Calculated properties

Compound  Space group  Case  Functional  Remark  Ionization potential [eV]  expt.
Ga2NP  P3m1, trigonal  (11-20) face, 7.0 Å thick film  r2SCAN  -  5.51  -
YSc2AlN4  C2/m  (010) surface, 6.4 Å film  PBE  -  3.12  -
β-germanium nitride  P63/m, hexagonal  (0001) face, 7.7 Å thick film  LAK  -  6.21  -
wurtzite indium arsenide  -  (10-10) face, 15.1 Å thick film  LDA  -  5.07  InAs (F-43m): ionisation energy = 5.3 eV (photoemission threshold)
Sn2SSe  R-3m, rhombohedral  (11-20) face, 8.3 Å thick film  PBEsol  -  4.55  -
AlGaAs2  Cm, monoclinic  (010) face, 11.9 Å thick film  optB88-vdW  -  5.29  -
zircon-type BNbO4  -  (110) face, 8.9 Å thick film  PBEsol  -  7.74  -
Li2O  Fm-3m  (111) surface, 10.7 Å film  PBEsol  -  3.98  -
cadmium metaarsenate (CdAs2O6)  P-31m, trigonal  (11-20) face, 4.9 Å thick film  PBEsol  -  7.73  -
MnNbO4  I-4m2, tetragonal  (100) face, 3.9 Å thick film  PBE  -  6.62  -
B2NP  R3m  (11-20) surface, 7.2 Å film  PBEsol  -  5.03  -
SiO2  Cc  (010) surface, 4.4 Å film  HSE06@PBE  -  9.66  SiO2 (amorphous): ionisation energy = 9.4 eV
zinc-blende InP  F-43m  (110) surface, 6.3 Å film  HSEsol  -  5.68  ionisation energy = 5.69 eV ((110) face, photothreshold)
InGaN2  R3m, rhombohedral  (11-20) face, 5.1 Å thick film  PW91  -  5.02  -
gallium antimonide (GaSb)  -  (110) face, 10.8 Å thick film  PBE  -  4.35  ionisation energy = 4.91 eV ((110) face)
hafnium silicate (HfSiO4)  Cmmm, orthorhombic  (010) face, 13.1 Å thick film  MS2  -  7.38  -
In2S3  R-3c  (0001) surface, 11.9 Å film  PBEsol  -  6.64  -
Zn2SeTe  P3m1, trigonal  (11-20) face, 6.2 Å thick film  LDA  -  5.84  -
Al2TeSe  -  nanosheet  r2SCAN  doubtful  5.79  -
ZnSiCl6  -  nanosheet  HSE06@PBE  -  8.62  -
GaTeCl  -  Si at the Ga position in a sheet, 1 out of 12  r2SCAN  doubtful  5.35  -
Bi2SbAsSe3Te3  -  nanosheet  PBEsol  doubtful  5.47  -
GeBiSbSe4  R3m  sheet, 1 layer  rSCAN  doubtful  5.92  -
barium telluride (BaTe)  -  film, in (110) orientation,, ~10 Å thick, outermost Ba replaced by Ca  HSE06@PBE  -  5.10  -